First-principles data

HSE06 hybrid DFT run on Al3PtWTi (Amm2) finished: formation energy per atom = -0.55 eV per atom
PBEsol+SOC run on AuRaSF (P4/nmm), lattice parameters set to RaAgSF values (remark: doubtful: the gap is so narrow that the bands may be crossed or inverted) finished: theoretical minimum vertical band gap = 0.058 eV
HSE06 hybrid DFT run on ZnAl (Cm), lattice parameters set to AlCu values finished: electronic density of states near the Fermi level (within about 0.2 eV) = 0.303 states/eV per atom
DFT-LDA run on VScO4 (P2/c) finished: volume = 9.7 Å³ per atom [lab value: VScO4 (I41/amd): volume = 11.72 Å³/atom (diffraction)]